Simulation summary

1. La3InTe6 [R3m]: r2SCAN-L theoretical Eg^dir 0.992 eV
2. HfSn4S4Se6 [P3m1], ε_biax = +1% in the (0001) plane: rev-vdW-DF2 optical absorption threshold at 10 per micron 1.579 eV, reflectivity at 589 nm 37.74 %, refractive index at 589 nm 3.825, optical constant k at λ = 589 nm 1.138, refractive index at 193 nm 1.392, optical constant k at λ = 193 nm 2.394
3. Ga2Al4As3Sb3 [P3m1]: r²SCAN V/N 26.1 Å³/atom
4. W2VSnS8 [Imm2], -2.25% biaxial strain in the (010) plane, other dimensions held: HSE06+D3(BJ) theoretical band gap Eg 0.00 eV
5. Li2TlGaSe2Te2 [P1]: PBEsol formation energy per atom -0.58 eV per atom
6. C4H12Cl2PtS2 [P21/c], at 1.5 GPa: HSE06+D3 (remark: doubtful: two programs disagree under rVV10) mh* (harmonic average over directions) 8.394 m₀
7. ordered Sn0.5Ge0.5Se [Pmc2_1]: rev-vdW-DF2 energy relative to the ordered P21/c structure 2.229 meV atom⁻¹
8. Bi2RuTiO6 [C2/m], at p = 12 GPa: WC near-Fermi-level density of states (DOS, window half-width ≈ 0.2 eV) 0.322 states/eV per atom
9. ordered Ba0.5Sr0.5Ni3 [R-3m], at p = 6 GPa: PBEsol V/N 16.9 Å³/atom
10. Ca2MnO3 [Immm], +3.6% axial strain in the [010] direction: r²SCAN (remark: doubtful) mh* (harmonic average over directions) 5.067 m₀
11. CsCl-type strontium monosulfide, at p = 4.5 GPa: AM05 V/N 22.1 Å³/atom [measured: SrS (Fm-3m) at ambient pressure: volume 27.26 Å³/atom (diffraction)]
12. wurtzstannite copper cadmium germanium sulfide: HSE06 longest S–neighbour distance in the first coordination sphere 2.560 Å